1. Ga₂In₂P₃As (space group R3m): PBEsol mean atomic volume 23 Å³/atom
2. Co₅Zr (space group Cmmm): MACE-MPA-0 (machine-learned potential) mean atomic volume 13 Å³/atom
3. Cu₃Cr₄LuO₁₂ (space group Im3̄): PBEsol mean atomic volume 9 Å³/atom
4. MgMnIr2 (space group R-3m): PBEsol mean atomic volume 14 Å³/atom
5. Li2InGaSSe3 (space group P1): HSE06 mean atomic volume 24 Å³/atom
6. CaSbAsO6 (space group P-31m): MACE-MPA-0 (machine-learned potential) mean atomic volume 13 Å³/atom
7. SrZn2Sb2 (space group P-3m1), +2.4% uniaxial strain along [1-100]: PBEsol mean atomic volume 27 Å³/atom; vs lab value: unstrained SrZn2Sb2 (P-3m1): volume 27.06 Å³/atom (diffraction)
8. VLaS₄ (space group I4₁/a): PBEsol mean atomic volume 23 Å³/atom
9. ZrPd2NiSi4 (space group Pm): PBEsol mean atomic volume 14 Å³/atom
10. C₁₈H₁₀Te₂ (space group P2₁/c): r2SCAN+D3(BJ) mean atomic volume 11 Å³/atom
11. Cs6AgAuO2 (space group P-6m2): AM05 mean atomic volume 39 Å³/atom
12. BiPd₆Zr (space group P4/mmm): rMS-RPBEl mean atomic volume 17 Å³/atom
13. Ca₃SrGe₆ (space group Pm): HISS mean atomic volume 28 Å³/atom
14. TaTiO₄ (space group P2/c): SevenNet-l3i5 (machine-learned potential) mean atomic volume 11 Å³/atom
15. Pd3TeSSe4 (space group P3m1): LDA mean atomic volume 19 Å³/atom
16. ZrNb2Mn (space group P4/mmm): SevenNet-l3i5 (machine-learned potential) mean atomic volume 18 Å³/atom
17. Sc₄SiPS₂ (space group Cmme): PBEsol mean atomic volume 18 Å³/atom
18. ZnPd₂Ag (space group Fm3̄m), initialized in the I4/mmm phase: rMS-RPBEl mean atomic volume 15 Å³/atom
19. Cu₁₂W (space group Im3̄): r2SCAN mean atomic volume 13 Å³/atom
20. C₇H₁₆F₃NO₃S (space group P1̄), at 2 GPa: r2SCAN+D3(BJ) mean atomic volume 8 Å³/atom; vs lab value: C7H16F3NO3S (P-1) at ambient pressure: volume 10.01 Å³/atom (173 K, diffraction)
21. C₆H₁₁NO₂ (space group Pna2₁): rVV10 mean atomic volume 8 Å³/atom
22. CrCo4Ga3 (space group P4/mmm): PBEsol mean atomic volume 11 Å³/atom
23. TaTi₂MgO₆ (space group R3), biaxially strained by +1.6% in the (0001) plane: r2SCAN mean atomic volume 11 Å³/atom
24. fcc Ar (space group Fm3̄m): PET-OMat-S+D3(BJ) (machine-learned potential) mean atomic volume 39 Å³/atom